Computed values

* tetragonal aluminium sulfide (Al₂S₃) (space group I4₁/amd), ISPIN = 1: DFT-r2SCAN density 2.69 g/cm³, cohesion energy 4.45 eV per atom [measured: Al2S3 (P61): cohesive energy = 4.59 eV per atom (heats of formation); Al2S3 (wurtzite, P63mc): density = 2.55 g/cm³]
* trigonal barium magnesium phosphide BaMg₂P₂ (space group P3̄m1): DFT-r2SCAN volume 25 Å^3/atom
* Hf2CuAuIn2 (space group P-4m2): DFT-r2SCAN magnetization M 0.0 μB per atom
* PbMnF6 (space group Fm-3m): DFT-r2SCAN volume 19 Å^3/atom
* rhombohedral thulium scandium sulfide Tm₃ScS₆ (space group R3): DFT-r2SCAN volume 24 Å^3/atom
* monoclinic NiMn₂TeO₆ (space group P2₁/c): r²SCAN+U magnetization M 0.0 μB per atom
* trigonal barium orthothiophosphate (Ba₃P₂S₈) (space group P3̄m1): G0W0 with spin-orbit coupling computed band-gap energy 3.7 eV
* orthorhombic potassium silver oxide KAgO₂ (space group Cmcm): r²SCAN+rVV10 bulk modulus B_0 39 GPa
* tetragonal tungsten(VI) oxytetrabromide (WOBr₄) (space group I4): DFT-HSE06 computed band-gap energy 1.8 eV
* MnFeIrO6 (space group P-31c): DFT-r2SCAN (remark: the magnetic order is undecided) largest atomic magnetic moment 3.52 Bohr magnetons, volume magnetization μ_0M 0.79 T, magnitude of the spin polarisation P at the Fermi energy 100 %, energy gain of the FM state over the most stable alternative spin configuration 2 meV per magnetic atom
* Li2AgFeO4 (space group I-4m2): r²SCAN+U volume 10 Å^3/atom
* tetragonal potassium sodium oxide KNaO (space group I4₁22): DFT-HSE06 computed band-gap energy 1.2 eV
* tetragonal Na₃Mn₂Sb₂As₂ (space group P4mm): DFT-PBE volume 25 Å^3/atom
* NiSi3P4 (space group Fmm2): DFT-PBE density 3.13 g/cm³, E_hull (compound itself excluded from the hull) 39 meV/atom, cohesion energy 4.27 eV per atom, DOS(E_F) 0.10 per eV per atom
* orthorhombic titanium manganese boride TiMnB (space group Pnma): DFT-r2SCAN volume 11 Å^3/atom
* tetragonal UNTe (space group P4/nmm): DFT-PBE magnetization M 0.3 μB per atom
* KRuO3 (space group P63/mmc): DFT-HSE06 computed E_g (direct) 2.40 eV
* orthorhombic lutetium iron silicide LuFeSi (space group Pnma): DFT-r2SCAN heat of formation -0.5 eV per atom
* hexagonal lithium lutetium tin germanide Li₃Lu₃Sn₂Ge (space group P6̄2m), ISPIN = 1: DFT-r2SCAN volume 22 Å^3/atom
* V2C (space group Pnma): DFT-r2SCAN heat of formation -0.6 eV per atom [measured: V2C (phase not stated): formation enthalpy = -35.4 kcal/mol, or -0.512 eV/atom (298 K)]
* rhombohedral beta-copper thiocyanate: r²SCANh volume 17 Å^3/atom [measured: CuSCN (Pbca): volume = 16.53 Å³/atom (diffraction)]
* TiSi (space group P4/mmm): DFT-r2SCAN heat of formation -0.5 eV per atom [measured: TiSi (orthorhombic, Pnma): formation enthalpy = -39.2 kcal/mol, or -0.85 eV/atom]
* monoclinic cesium tetraiodoaluminate (CsAlI₄) (space group P2₁/c): HSEsol heat of formation -1.2 eV per atom
* orthorhombic LaAsTe (space group Pnma): DFT-r2SCAN volume 29 Å^3/atom [measured: volume = 28.05 Å³/atom (153 K, diffraction)]